Computed values

Compound, Symmetry, Case, Method, Remark, Result, experimental value
tetragonal CdAs2 (cadmium diarsenide), "I4_122, tetragonal", -, r2SCAN+rVV10, -, density-of-states mass of the electrons 0.29 mₑ; electron mass in the lightest direction 0.11 mₑ; electron mass in the heaviest direction 0.47 mₑ; electrons' distance to the next band at their edge 2.65 eV; density-of-states mass of the holes 0.45 mₑ; hole mass in the lightest direction 0.27 mₑ, "electron mass = 0.2 m_e, hole mass = 0.346 m_e (in the basal plane, cyclotron resonance)"
tetragonal CuAlBr4 (copper(I) tetrabromoaluminate), "P-42c, tetragonal", -, DFT (r2SCAN), without LO-TO splitting, highest zone-center phonon frequency 407 cm-1, -
Hf4Sn3B4, R3m, compare: mixture, BEEF-vdW against the same mixture, -, energy in BEEF-vdW above the mixture of its competing phases 36 meV per atom, -
monoclinic HgNb2O6, "C2/m, monoclinic", -, DFT (r2SCAN), -, formation energy -2.34 eV/atom, -
Ra2CuAsF2, P63/mmc, -, DFT (PBEsol), -, volume 23.4 Å³/atom, -
cubic OsIrAl2, "Fm-3m, cubic", -, DFT (r2SCAN), -, net magnetic moment 0.00 μB/atom, -
cubic TlInI2, "Fm-3m, cubic", -, HSE06+D3, -, calculated least direct gap 1.93 eV; density 6.77 g/cm³; energy above competing phases 33 meV/atom, -
orthorhombic InCl (indium(I) chloride), "Cmcm, orthorhombic", -, DFT (r2SCAN), -, volume 29.5 Å³/atom, InCl (P213): volume = 29.56 Å³/atom (diffraction)
orthorhombic NaAg3O2, "Ibam, orthorhombic", -, "r2SCAN with independent particles and HSE06's gap, where absorption reaches 1 per μm", 0.50 eV above the gap, photon energy at which absorption reaches 1 per μm 2.28 eV, -
trigonal InGaS, "P-3m1, trigonal", -, r2SCAN+rVV10, -, volume 23.4 Å³/atom, -
CuSe3Cl, C2/m, -, r2SCAN+rVV10, -, formation energy -0.21 eV/atom, -
defect chalcopyrite zinc aluminum telluride, -, -, hybrid DFT (HSE06), -, calculated least direct gap 2.53 eV; calculated band gap with spin-orbit coupling 2.23 eV, -